Crystal  Symmetry  Functional  Volume [Å3/atom]  experiment
Rb₃Ag₂NpBr₉  P-3m1, trigonal  r2SCAN+U  36  -
CaAg₅Al₇  Imm2, orthorhombic  r²SCAN  18  -
Fe₃Rh₂Ir₄  C2/m, monoclinic  r²SCAN  14  -
Li₃Mn₃Ti₂O₁₀  P-1, triclinic  r2SCAN+U  10  -
Eu₂RhH₇  C2/c, monoclinic  r²SCAN  11  -
CuHg(SeO₃)₂  P2₁/c, monoclinic  r2SCAN+U  15  volume 14.51 Å³/atom (293 K, diffraction)
Mg₅CuAu₄  P4/mmm, tetragonal  r²SCAN  17  -
Rb5AuO2  Cmcm  r2SCAN+rVV10  31  -
Y₆PaO₁₂  R-3, rhombohedral  r²SCAN  14  -
Cu2ZrGa  P63/mmc  r²SCAN  15  -
Tl₂TcOF₅  Fmm2, orthorhombic  r2SCAN+rVV10  17  -
Ca₃VBr₈  R-3m, rhombohedral  r2SCAN+U+rVV10  31  -
Ra₂CrUO₆  Fm-3m, cubic  r2SCAN+U  15  -
Ca6Ag2Al  Fmmm  r²SCAN  31  -
La₄PdCu₃  Pmm2, orthorhombic  r²SCAN  25  -
La2FePdO6  C2/m  r2SCAN+U  13  -